Calculated properties

At the PBEsol level, Pt3Cd [Cmmm] (on the lattice of Pt3In) shows a density of electronic states g(E) within roughly 0.2 eV on either side of the Fermi level of 0.785 states/eV per atom, an average vF of 4.399 10⁵ m/s, an unscreened plasma energy averaged over polarisation directions of 6.324 eV and a bulk resistivity × MFP, directional mean of 7.733 10⁻¹⁶ Ω m².

At the PBEsol level, tetragonal ZrTi2CuO [I4/mcm, #140] shows a density of electronic states g(E) within roughly 0.2 eV on either side of the Fermi level of 0.857 states/eV per atom, a Hill-averaged shear modulus GH of 49.61 GPa, a polycrystalline Young's modulus (Hill) of 135.5 GPa, a C11 of 294.9 GPa, a C12 of 114.6 GPa and a C13 of 98.32 GPa.

According to PBEsol, Zn2SSe [P-4m2] (remark: without LO-TO splitting) has a maximum zone-center phonon frequency (no LO-TO splitting) of 315 cm⁻¹.

According to r²SCAN, Sr2PtZnN [P4/mmm] (on the lattice of Sr2NiZnN) (remark: doubtful) has a density of electronic states g(E) within roughly 0.2 eV on either side of the Fermi level of 0.586 states/eV per atom.

At the HSE06 level, cubic Fe2Co [Fd-3m, #227] (lattice fixed to that of Fe2Pd) (remark: doubtful) shows a minimum optical phonon frequency ω_min at the Γ point (imaginary modes negative) of -186.2 cm⁻¹.

According to LDA, orthorhombic NbWRhCu [Pmm2, #25] has a density of electronic states g(E) within roughly 0.2 eV on either side of the Fermi level of 0.652 states/eV per atom and an average vF of 4.209 10⁵ m/s.

At the SevenNet-l3i5 (machine-learned potential) level, tetragonal Ta4Rh [I4/m, #87] (remark: doubtful: it relaxed to a cell whose proportions differ from the given one's by over 8%) shows an average volume per atom of 18 Å³ per atom.

According to r2SCAN+D3(BJ), Sn3SeS5 [P3m1] has a ΔEf of -0.6 eV atom⁻¹.

According to PBEsol, trigonal BaZrV2O8 [P-3m1, #164] has a minimum optical phonon frequency ω_min at the Γ point (imaginary modes negative) of -31.69 cm⁻¹, an average ε∞ of 4.035 and a n∞ (orientational average) of 2.009.

At the HSE06 level, Ta2Nb2CN [P3m1] (+1% biaxial strain in the (11-20) plane) shows an average volume per atom of 14 Å³ per atom.

At the PBEsol level, rhombohedral HgGeF6 [R-3m, #166] (lattice fixed to that of HgHfF6) shows a minimum optical phonon frequency ω_min at the Γ point (imaginary modes negative) of 39.93 cm⁻¹, an average ε∞ of 2.455 and a n∞ (orientational average) of 1.567.

At the optB86b-vdW level, monoclinic B2Cl3I3 [Pm, #6] (remark: doubtful) shows a harmonic mean of the directional hole effective masses of 2.371 m_0.

According to PBEsol, tetragonal CuAl3P2Se2 [P-4m2, #115] has an average volume per atom of 21 Å³ per atom.

According to BLYP, rhombohedral GeSi3 [R3m, #160] has a calculated electronic band gap of 0.8 eV.

According to PET-OMat-S (machine-learned potential), tetragonal KAgC2 [P4/mmm, #123] (remark: without LO-TO splitting) has a maximum zone-center phonon frequency (no LO-TO splitting) of 1960 cm⁻¹. Measurements on KAgC2 (P4/mmm) find a highest zone-centre phonon of 1963 cm⁻¹ (Raman).

At the HISS level, γ-TiAl [P4/mmm] shows an average volume per atom of 16 Å³ per atom.